First-principles data

GGA-PBEsol run on Mn2NbHf [#123] finished: frequency of the lowest Γ-point optical mode (negative values denote imaginary frequencies) = 100.3 cm⁻¹
r²SCAN run on HgCuNaSiSSe3 [#1] finished: ΔEf = -0.6 eV per atom
GGA-PBEsol run on AlTiC [#129] finished: ΔEf = -0.5 eV per atom
rVV10 run on In2RaBr6 [#146] finished: C33 = 19.66 GPa, C44 = 4.93 GPa, Poisson's ratio νH in the Hill approximation = 0.364
r2SCAN0 run on In2Lu2Se5S [#8] finished: theoretical Eg (direct) = 2.125 eV
r²SCAN run on AuPt5 [#65] finished: calculated density = 20.76 g/cm3, mean nearest-neighbor separation = 2.781 Å, lattice parameter a = 3.994 Å, lattice parameter b = 11.89 Å, unit cell dimension c = 3.948 Å, average nearest-neighbor distance at the 12-coordinate Au site = 2.813 Å
GGA-PBEsol run on chalcopyrite-type CuPN2, -1.2% uniaxial strain along [001] (remark: without LO-TO splitting) finished: top zone-centre optical mode = 984 cm⁻¹
SG4 run on TiCs2Se3 [#63], +2% biaxial strain in the (010) plane finished: theoretical Eg (direct) = 0.915 eV
r2SCAN+D3(BJ) run on Sn3GeS2Se6 [#156], -2.4% uniaxial strain along [1-100] finished: volume = 24 Å³/atom
HSE run on NiNb2 [#194] finished: volume = 15 Å³/atom
GGA-PBEsol run on B2CSe [#122] finished: θD^el = 946.1 K
GGA-PBEsol run on Rh3Pt [#25], on the lattice of PtAu3 (remark: doubtful) finished: λep = 1.100, electron mean free path λ (300 K) = 1.434 nm
HSE run on Cs2PbF2Cl2 [I4/mmm] (remark: without LO-TO splitting) finished: top zone-centre optical mode = 178 cm⁻¹
GGA-PBEsol run on damiaoite (In2Pt) finished: volume = 22 Å³/atom; vs experimental value: volume 21.37 Å³/atom (diffraction)
HSE run on Hf3CO2 [Immm] finished: density of states N(E) averaged over approximately EF ± 0.2 eV = 0.246 states/eV per atom
HISS run on In2CdZn3P2N8 [#1] finished: theoretical band gap Eg = 3.2 eV
r2SCAN+D3(BJ) run on HfTeSe [#12], at 4 GPa finished: theoretical band gap Eg = 0.0 eV
GGA-PBEsol run on Mg2V2Zr [I4/mmm] (remark: not the ground state; doubtful; without LO-TO splitting) finished: top zone-centre optical mode = 256 cm⁻¹
r²SCAN run on NbTaBaO6 [#8], +1.5% uniaxial strain along [001] finished: theoretical band gap Eg = 4.1 eV
rVV10 run on LaH2I [#166] finished: directional harmonic mean hole mass ⟨1/mh*⟩⁻¹ = 2.562 m₀, GH = 20.44 GPa, polycrystalline Young's modulus (Hill) = 51.29 GPa, C11 = 97.25 GPa, C12 = 27.05 GPa
r²SCAN run on Al4Ga2CuY [#123] finished: ab-plane electron-phonon resistivity at 300 K = 31.08 μΩ-cm, c-axis resistivity due to electron-phonon scattering at 300 K = 43.54 μΩ-cm, λep = 0.589, electron mean free path λ (300 K) = 7.399 nm
DD-RSH-CAM run on Ba3Se2Te [#164] finished: theoretical Eg (direct) = 3.217 eV
PBEsol+SOC run on Cs3ClBr2 [P-3m1] finished: GH = 5.95 GPa, polycrystalline Young's modulus (Hill) = 15.52 GPa, C11 = 20.82 GPa, C12 = 7.73 GPa, C13 = 11.07 GPa
HISS run on InGeSb2 [#166] finished: theoretical band gap Eg = 0.0 eV